Simulation summary

| Formula | Space group | System | Functional | Calculated Eg^dir [eV] | experimental value |
|---|---|---|---|---|---|
| Ba2Zn2O2SeTe(11-20) surface | P3m1, no. 156 | 4.2 Å thick film | GGA-PBEsol | 2.573 | - |
| ordered Cd0.75Hg0.25S | Pmn2_1, no. 31 | - | HLE17 | 1.717 | - |
| CuCdGaS3 | Cm, no. 8 | - | r²SCAN | 0.566 | - |
| HfSn2S6 | P-31m, no. 162 | ultrathin sheet, number of layers: 3 | HISS | 2.325 | - |
| BiSb2GaTe6 | P1, no. 1 | - | r2SCAN+rVV10 | 0.710 | - |
| Rb2LiCoCl6 | P-3m1 | (11-20) surface, 6.8 Å film | r²SCAN | 1.997 | - |
| M-YTaO4 | C2/c | (110) surface, 9.5 Å film | HSE | 5.194 | bulk YTaO4 (C2/c): optical gap 5.0 eV (single crystal, absorption edge from Tauc plots of polarized transmittance) |
| NaCNS | Pnma, no. 62 | - | HSE | 5.373 | - |
| LaSF(11-20) surface | P-6m2, no. 187 | 8.2 Å thick film | vdW-DF-cx | 2.094 | bulk LaSF (P4/nmm): band gap 2.71 eV (powder, diffuse reflectance) |
| ordered Hf0.75Ti0.25Se2 | R-3m, no. 166 | - | HSEsol | 0.637 | - |
| ordered Hg0.5Zn0.5Se(010) surface | Cm, no. 8 | 8.3 Å thick film | r²SCAN | 1.389 | - |
| KBiSTe | R3m, no. 160 | - | HSE12 | 2.286 | - |
| Ag2CdGeS4(100) surface | I-42m, no. 121 | 11.2 Å thick film | HSE12 | 2.489 | bulk Ag2CdGeS4 (Pna21): band gap 2.32 eV (UV/vis/NIR diffuse reflectance) |
| MgZn2Te3(110) surface | C222_1, no. 20 | 5.9 Å thick film | HISS | 3.412 | - |
| ordered Mg2Si0.25Sn0.75 | - | thin film exposing the (111) face, film thickness ~12 Å | HSE | 0.672 | - |
| Ga3AlAs3Sb | R3m | (11-20) surface, 4.1 Å film | GGA-PBEsol | 1.547 | - |
| Sc2Se3 | Fddd | (001) surface, 22.8 Å film | HSE | 1.682 | bulk Sc2Se3 (Fddd): band gap 2.13 eV |
| baryte-type CsMnO4(001) surface | - | 11.9 Å thick film | HISS+SOC | 4.179 | - |
| CuAsO4(110) surface | I4_1md, no. 109 | 6.7 Å thick film | HSE | 1.616 | - |
| CsCuAs(010) surface | C2/m, no. 12 | 6.2 Å thick film | HSE | 0.476 | - |
| Pb3SnS3Se | R3m | (11-20) surface, 8.4 Å film | LDA | 1.161 | - |
| Cd2ZnSe3(10-10) surface | P31m, no. 157 | 6.3 Å thick film | HISS | 3.227 | bulk Cd2ZnSe3 (alloy, P63mc): band gap 1.99 eV (295 K, photoluminescence) |
| 14H-PbI2 | P3m1, no. 156 | ultrathin sheet, layer number N = 1 | HISS | 3.874 | PbI2 (R-3m): band gap 2.98 eV (film, 1 layer, scanning tunnelling spectroscopy) |
| SrHOCl | P6_3mc, no. 186 | - | HISS | 7.318 | - |